Ba2Sr3Mn5O15 (space group P4/mmm, tetragonal) / r2SCAN+U / formation energy: -2.5 eV per atom
U2Co2Sn (space group P4/mbm, tetragonal), no spin / DFT-r2SCAN / bulk modulus: 154 GPa
AlReTcO6 (space group P42nm) / DFT-r2SCAN / bulk modulus: 265 GPa
TiWP2 (space group P63/mmc) / DFT-r2SCAN / bulk modulus: 190 GPa
CdNpF6 (space group P21/m, monoclinic) / DFT-r2SCAN (remark: the magnetic order is undecided) / magnetic moment: 0.0 μB per atom
Cs2AgGaF6 (space group Fm-3m, cubic) / DFT-r2SCAN / density: 5.44 g/cm³ / cohesive energy: 3.93 eV/atom
Li2ZnCl4 (dilithium tetrachlorozincate) (space group I-42m, tetragonal) / DFT-r2SCAN / electronic permittivity by r2SCAN: 2.61
Fe4Ni5As5 (space group I-4, tetragonal) / DFT-r2SCAN / magnetic moment: 1.2 μB per atom
Ca2MnTcO6 (space group P21/c) / DFT-r2SCAN / density: 5.01 g/cm³ / energy above competing phases: 6 meV/atom / cohesive energy: 5.59 eV/atom
Mo3Hg (space group Pm-3n, cubic) / DFT-r2SCAN / shear modulus: 59 GPa / Young's modulus: 164 GPa
Sm3O4Br (space group Cmcm, orthorhombic) / DFT-PBE / density: 6.47 g/cm³ / energy above competing phases: -12 meV/atom; vs lab value: Sm3O4Br (phase not stated): density 6.64 g/cm³ (orthorhombic)
scheelite hafnium germanate / DFT-PBE / magnetic moment: 0.0 μB per atom
Lu2ZnO4 (space group Fd-3m, cubic) / DFT-HSE06 / formation energy: -2.9 eV per atom
K2Tl4(CO3)3 (space group Cm, monoclinic) / DFT-r2SCAN / density: 5.28 g/cm³ / energy above competing phases: 25 meV/atom / cohesive energy: 4.68 eV/atom
CsMoO3Cl (space group Pnma) / DFT-r2SCAN / magnetic moment: 0.0 μB per atom
Li2WO4·H2O (space group P21) / G₀W₀@r2SCAN / theoretical excess of the least direct gap over the band gap by G0W0, before the exciton: 0.08 eV
spinel Lu2MnS4 / DFT-PBE / volume: 23 Å³ per atom; vs lab value: volume 23.26 Å³/atom (diffraction)
NiTiF6 (space group R-3, rhombohedral) / r2SCAN+U+rVV10 / largest atomic moment: 1.76 μB / magnetisation: 0.00 T / lead of parallel spins over the best other order: -2 meV per magnetic atom
Mg3Ru8Sn5 (space group Pm-3m) / DFT-r2SCAN / density: 9.72 g/cm³ / cohesive energy: 4.63 eV/atom / states at Fermi level: 0.832 per eV per atom
KCaCl3 (space group R3c) / r2SCAN+rVV10 / density: 2.13 g/cm³ / energy above competing phases: 23 meV/atom / cohesive energy: 4.03 eV/atom; vs lab value: KCaCl3 (chlorocalcite (orthorhombic), Pnma): density 2.16 g/cm³
orthorhombic manganese(II) orthovanadate / r2SCAN+U (remark: the magnetic order is undecided) / largest atomic moment: 4.16 μB / magnetisation: 0.00 T / lead of parallel spins over the best other order: -18 meV per magnetic atom; vs lab value: ordered moment 4 μB (for Mn, 3.04 K, neutron powder diffraction)
Li5OBr3 (space group Cmmm) / DFT-PBE / magnetic moment: 0.0 μB per atom
BaCo4InO7 (space group F-43m) / r2SCAN+U / volume: 13 Å³ per atom
Yb2LuO2(BO3) (space group P2/m, monoclinic) / DFT-r2SCAN / formation energy: -3.2 eV per atom
Na2CuAlP2 (space group Ibam) / r2SCAN+rVV10 / formation energy: -0.6 eV per atom
Rb2CuFeF6 (space group Fm-3m) / DFT-r2SCAN / formation energy: -2.6 eV per atom
half-Heusler TaIrSn / LAK / theoretical excess of the least direct gap over the band gap in LAK: 0.77 eV
Ba3GeSi2O9 (space group P1, triclinic) / DFT-r2SCAN / formation energy: -3.0 eV per atom
Cs3Au3Bi2 (space group R-3m) / DFT-HSE06 / theoretical least direct gap: 1.76 eV
Li5SiN3 (space group Imm2, orthorhombic), start: r²SCAN / GW (G₀W₀@r2SCAN) / theoretical band gap: 4.4 eV
BeF2 (space group I-42d) / DFT-HSE06 / magnetic moment: 0.0 μB per atom
LiBN2H6 (space group P1, triclinic) / DFT-HSE06 / magnetic moment: 0.0 μB per atom